{"formula": "gallium aluminum antimonide GaAl3Sb4", "sg": "Cc", "case": "neutral Vac_Al defect (site 3 of 3), calculated in a cell of 32 atoms", "xc": "vdW-DF-cx", "calculated largest eigenvalue gap in the neighborhood of the Fermi level [eV]": 0.810, "calculated electronic gap between occupied and empty levels [eV]": 0.000}
{"formula": "intermetallic MoPd5(010)", "sg": "Cmmm", "case": "11.6 Å slab", "xc": "r²SCAN", "density of states N(E) averaged over approximately EF ± 0.2 eV [states/eV per atom]": 0.850}
{"formula": "cesium indium bromide CsInBr3", "sg": "P-1", "case": "Se_Br defect (site 1 of 3), 1 out of 18", "xc": "PBEsol", "ΔV/V (per-atom volumes) [%]": 0.948}
{"formula": "Ce3AlN", "sg": "Pm-3m", "xc": "PBEsol", "cell length a [Å]": 4.790, "experimental value": "a = 5.011 Å (X-ray powder diffraction)"}